According to PET-OMAD-S (machine-learned potential), AlIrAgTi in F-43m has a shear modulus (VRH average) of 43.14 GPa, a modulus of elasticity (Hill average) of 119.6 GPa, a C$_{11}$ of 198.5 GPa, a C$_{12}$ of 164.7 GPa, a C$_{44}$ of 79.15 GPa and a Poisson's ratio (Voigt–Reuss–Hill average) of 0.387.
At the PET-OMAD-S (machine-learned potential) level, antiperovskite Ca$_{3}$NSb shows a shear modulus (VRH average) of 53.60 GPa, a modulus of elasticity (Hill average) of 124.0 GPa, a C$_{11}$ of 131.6 GPa, a C$_{12}$ of 24.61 GPa, a C$_{44}$ of 53.68 GPa and a Poisson's ratio (Voigt–Reuss–Hill average) of 0.157.
At the MACE-MPA-0 (machine-learned potential) level, antiperovskite AlLa$_{3}$N in Pm-3m shows a shear modulus (VRH average) of 34.65 GPa, a modulus of elasticity (Hill average) of 88.14 GPa, a C$_{11}$ of 113.5 GPa, a C$_{12}$ of 39.79 GPa, a C$_{44}$ of 33.26 GPa and a Poisson's ratio (Voigt–Reuss–Hill average) of 0.272.
Experimentally, unstrained GaSb (F-43m) has a shear modulus of 34.2 GPa (isotropic average of measured elastic constants), a Poisson's ratio of 0.248 (isotropic average of measured elastic constants) and a longitudinal speed of sound of 4.26 km/s (298 K). Experimentally, unstrained GaSb (sphalerite, F-43m) has a Young's modulus of 76 GPa. According to PBEsol, gallium antimonide (+1% strain applied along the [001] axis) has a shear modulus (VRH average) of 30.78 GPa, a modulus of elasticity (Hill average) of 76.69 GPa, a strain-induced change in total energy of 0.389 meV atom⁻¹, a stress along the uniaxial loading direction (positive for tension) of 0.593 GPa, a Poisson's ratio (Voigt–Reuss–Hill average) of 0.246 and a longitudinal wave speed c$_{L}$ in a polycrystal of 4.054 km/s.
At the PBEsol level, Al$_{2}$NP in P3m1 shows a shear modulus (VRH average) of 56.40 GPa, a modulus of elasticity (Hill average) of 145.8 GPa, a C$_{11}$ of 187.7 GPa, a C$_{12}$ of 78.55 GPa, a C$_{13}$ of 68.39 GPa and a C$_{33}$ of 252.0 GPa.
According to PBEsol, AlGaN2 in R-3m has a shear modulus (VRH average) of 179.9 GPa, a modulus of elasticity (Hill average) of 435.0 GPa, a C$_{11}$ of 547.3 GPa, a C$_{12}$ of 121.8 GPa and a C$_{13}$ of 77.52 GPa.
According to PET-OMAD-S (machine-learned potential), Ru2MoNi in P-6m2 has a shear modulus (VRH average) of 106.5 GPa, a modulus of elasticity (Hill average) of 282.9 GPa, a C$_{11}$ of 419.7 GPa, a C$_{12}$ of 218.3 GPa, a C$_{13}$ of 176.9 GPa and a C$_{33}$ of 479.1 GPa.
At the MACE-MPA-0 (machine-learned potential) level, Nb$_{2}$TaTiC$_{4}$ in P4/mmm shows a shear modulus (VRH average) of 203.3 GPa, a modulus of elasticity (Hill average) of 505.1 GPa, a C$_{11}$ of 677.7 GPa, a C$_{12}$ of 156.5 GPa, a C$_{13}$ of 150.7 GPa and a C$_{33}$ of 665.8 GPa.
According to PET-OMAD-S (machine-learned potential), PtPbSeTe in R3m has a shear modulus (VRH average) of 13.90 GPa, a modulus of elasticity (Hill average) of 38.81 GPa, a C$_{11}$ of 96.87 GPa, a C$_{12}$ of 50.49 GPa, a C$_{13}$ of 56.28 GPa and a C$_{33}$ of 60.90 GPa.
When PbF2 (Fm-3m) is measured, the shear modulus is 22.7 GPa (β), the Young's modulus is 60.6 GPa (β), the C11 is 88.8 GPa (fluorite, single crystal), the C12 is 47.2 GPa (cubic, single crystal, 300 K) and the C44 is 24.54 GPa (cubic, single crystal, 300 K). According to PBEsol, cubic lead(II) fluoride has a shear modulus (VRH average) of 24.13 GPa, a modulus of elasticity (Hill average) of 65.58 GPa, a C$_{11}$ of 113.2 GPa, a C$_{12}$ of 59.44 GPa and a C$_{44}$ of 22.46 GPa.
At the PET-MAD-S 1.6 (machine-learned potential) level, Ti$_{2}$ZrHfN$_{4}$ in I-4m2 shows a shear modulus (VRH average) of 140.8 GPa, a modulus of elasticity (Hill average) of 351.9 GPa, a C$_{11}$ of 525.0 GPa, a C$_{12}$ of 89.93 GPa, a C$_{13}$ of 90.31 GPa and a C$_{33}$ of 521.6 GPa.
At the PET-OMat-S (machine-learned potential) level, TiHfC2 in P4/mmm shows a shear modulus (VRH average) of 159.8 GPa, a modulus of elasticity (Hill average) of 390.2 GPa, a C$_{11}$ of 444.5 GPa, a C$_{12}$ of 145.4 GPa, a C$_{13}$ of 110.0 GPa and a C$_{33}$ of 478.5 GPa.
At the PBEsol level, rocksalt sodium hydride shows a shear modulus (VRH average) of 20.44 GPa, a modulus of elasticity (Hill average) of 47.81 GPa, a C$_{11}$ of 47.80 GPa, a C$_{12}$ of 12.29 GPa and a C$_{44}$ of 22.45 GPa.
According to PET-OMAD-S (machine-learned potential), copper indium sulfide in R-3m has a shear modulus (VRH average) of 10.95 GPa, a modulus of elasticity (Hill average) of 31.04 GPa, a C$_{11}$ of 73.76 GPa, a C$_{12}$ of 35.06 GPa, a C$_{13}$ of 49.43 GPa and a C$_{33}$ of 217.9 GPa.
At the PET-OMat-S (machine-learned potential) level, TaTiC in R3m shows a shear modulus (VRH average) of 49.00 GPa, a modulus of elasticity (Hill average) of 134.3 GPa, a C$_{11}$ of 312.9 GPa, a C$_{12}$ of 107.5 GPa, a C$_{13}$ of 111.1 GPa and a C$_{33}$ of 272.5 GPa.
At the PBEsol level, La2O2Se in P-3m1 shows a shear modulus (VRH average) of 51.00 GPa, a modulus of elasticity (Hill average) of 130.9 GPa, a C$_{11}$ of 160.3 GPa, a C$_{12}$ of 73.46 GPa, a C$_{13}$ of 68.24 GPa and a C$_{33}$ of 167.4 GPa.